Calculated properties

According to PBEsol, TaW$_2$Mo$_8$(110) surface (C2/m) (12.4 Å film) has a calculated band gap of 0.00 eV. According to PBEsol+DMFT, WMoAl2 (P4mm) has a calculated band gap of 0.00 eV. According to rVV10, a two-dimensional structure of Ag$_2$HfCl$_6$ (P$\bar{3}$1m) (1 layer) has a calculated band gap of 2.51 eV. According to r²SCAN-L, Mg$_2$Si$_3$O$_8$(110) surface (C2/m) (9.4 Å film) has a calculated band gap of 4.60 eV. According to PBEsol, PtNi$_3$Si$_4$(010) surface (P2$_1$/m) (5.1 Å film) has a calculated band gap of 0.00 eV. At the r2SCAN level, Ga$_2$AlP$_3$(010) surface (Cc) (5.8 Å film) shows a calculated band gap of 0.79 eV. According to HSE12, a sheet of AuCoF6 (P-1) (1 layer) has a calculated band gap of 4.16 eV. At the rSCAN level, Ac$_4$Cd$_4$As$_3$PO$_4$ (I4mm) shows a calculated band gap of 1.44 eV. At the N12 level, YZrBi (I4/mmm) shows a calculated band gap of 0.00 eV. At the HSE06+D3(BJ) level, W2VReS8 (Imm2, No. 44) shows a calculated band gap of 0.95 eV. At the HSE06 level, B$_2$Si$_2$Ge$_2$AsP (P$\bar{4}$) shows a calculated band gap of 0.69 eV. At the PBEsol level, the (11-20) surface of HfTiN (P3m1) (9.3 Å film) shows a calculated band gap of 0.00 eV. According to r2SCAN, K$_2$Mg$_2$CuAgSe$_4$ (P$\bar{1}$) has a calculated band gap of 2.47 eV. At the LDA level, ZrMoGe(100) surface (Pnma) (10.5 Å film) shows a calculated band gap of 0.00 eV. According to HSE06, CuInS$_2$(010) surface (Pna2$_1$) (7.7 Å film) has a calculated band gap of 1.94 eV. When bulk CuInS2 (I-42d) is measured, the band gap is 1.53 eV (bulk). At the HSE06+D3(BJ) level, Hf$_3$ZrCl$_8$ (Cm) shows a calculated band gap of 1.35 eV. At the HSE06 level, InBiO$_4$ (Cmmm) shows a calculated band gap of 0.67 eV. At the HSE06 level, Ti$_2$CrCo (P4/mmm) shows a calculated band gap of 0.00 eV. At the HSE06 level, In$_2$TeSe(11$\bar{2}$0) surface (R$\bar{3}$m) (8.5 Å film) shows a calculated band gap of 0.00 eV. According to HSE06, MgSe$_2$(100) surface (C2/m) (9.2 Å film) has a calculated band gap of 0.53 eV. At the PBEsol level, Zr$_3$V$_2$Ag (P4/mmm) shows a calculated band gap of 0.00 eV. According to HSE06, Sc$_2$BiSe(10$\bar{1}$0) surface (R$\bar{3}$m) (5.7 Å film) has a calculated band gap of 0.00 eV. According to HSE06, LaPtGe$_2$ (Cmcm) has a calculated band gap of 0.00 eV. At the r2SCAN level, CaAu$_2$AgAl$_2$(11$\bar{2}$0) surface (P$\bar{3}$m1) (6.6 Å film) shows a calculated band gap of 0.00 eV. According to rev-vdW-DF2, ThNI (P4/nmm) has a calculated band gap of 2.58 eV. According to LDA, a slab model of the (001) surface of Pd$_4$Ni (about 9 Å thick ({100} on the underlying cubic axes)) has a calculated band gap of 0.00 eV. According to PBEsol, La$_2$Sc(10$\bar{1}$0) surface (R32) (7.1 Å film) has a calculated band gap of 0.00 eV. At the PBEsol level, TiW$_3$(110) surface (Fm$\bar{3}$m) (11.1 Å film) shows a calculated band gap of 0.00 eV. At the r2SCAN level, LaCrB4 (Cmmm, No. 65) shows a calculated band gap of 0.00 eV. According to r²SCAN-L, AgAlSe2 (R-3m) has a calculated band gap of 1.12 eV. As measured, AgAlSe2 (I-42d) has a band gap of 2.55 eV. According to r2SCAN, La$_9$Ga$_4$(101) surface (I4/m) (4.7 Å film) has a calculated band gap of 0.00 eV. At the HSE06 level, MgScPd$_4$Ga$_2$(10$\bar{1}$0) surface (R$\bar{3}$m) (6.4 Å film) shows a calculated band gap of 0.00 eV.